Calculated properties

crystal & space group & system & method & remark & result & experiment \\
\hline
HfSiO4 & F-43m & - & SCAN & doubtful: it includes the strain energy of another functional's geometry & ΔH$_f$ -3.3 eV per atom & HfSiO4 (I41/amd): formation enthalpy -2050 kJ/mol (powder, 298 K, drop solution calorimetry) \\
tetranickel nitride & P$\bar{4}$3m & +1% (001) biaxial strain & PET-OMAD-S (machine-learned potential) & - & volume per atom 10 A^3/atom & - \\